Calculated properties

| crystal | space group | case | method | remark | result | experimental value |
|---|---|---|---|---|---|---|
| CoPt7 | Fm-3m | Cu substituting for Co, 1 in 4 | HSE06 | doubtful: it includes the strain energy of another functional's geometry | substitution energy 0.99 eV | - |
| YMn2PN | Cmcm | (100) surface, 3.6 Å film | r2SCAN+rVV10 | - | WF 3.85 eV | - |
| tetragonal AuGaSe$_2$ | P4$_2$/m, no. 84 | point defect v$_\text{Ga}^{0}$, 32-atom supercell, referenced to the pure elements | r2SCAN+D3(BJ) | - | formation energy 3.62 eV | - |
| tetragonal ordered Ba$_2$As$_{0.5}$P$_{0.5}$ | P4/mmm, no. 123 | - | PBEsol | - | B$_0$ 31 GPa | - |
| CaPtZn2 | R3m | (11-20) surface, 4.4 Å film | PET-OMat-S (machine-learned potential) | - | E$_{surf}$ 0.75 J/m^2 | - |
| Mg2LaCd3 | Amm2 | - | SCAN | doubtful: it includes the strain energy of another functional's geometry | mixing energy relative to MgLa$_2$ and MgCd$_2$ in the I4/mmm structure -123.6 meV/atom | - |
| zircon-type CeSiO$_4$ | - | - | PBEsol | - | ΔH$_f$ -3.18 eV/atom | formation enthalpy -3.406 eV/atom (powder, 298 K, oxide melt solution calorimetry) |
| hexagonal TiAg$_2$ (10-11) | P6/mmm, no. 191 | film 6.7 angstroms in thickness | HSE06 | - | WF 4.32 eV | - |
| cubic GdPd$_4$In | F-43m, no. 216 | - | r2SCAN | - | net magnetic moment μ 1.18 Bohr magnetons per atom | - |
| rhombohedral Zr$_3$O | R-3c, no. 167 | point defect B$_\text{O}$, site fraction 1/8 | r2SCAN | - | cell length a 5.668 Å; c 15.75 Å; average distance from the dopant site to its 6 nearest neighbors 2.335 Å; volumetric strain based on volume per atom 1.444 % | - |
| orthorhombic SnO | Pca2$_1$, no. 29 | nanosheet, layer count 1 | r2SCAN+rVV10 | - | avg. NN distance r$_{NN}$ 2.106 Å; separation of the outermost nuclei along the surface normal 2.575 Å; cell length a 5.053 Å; b-axis length 5.432 Å | - |
| rhombohedral CoPtNi$_3$ (11-20) | R3m, no. 160 | film 5.1 angstroms in thickness | LDA | - | WF 4.66 eV | - |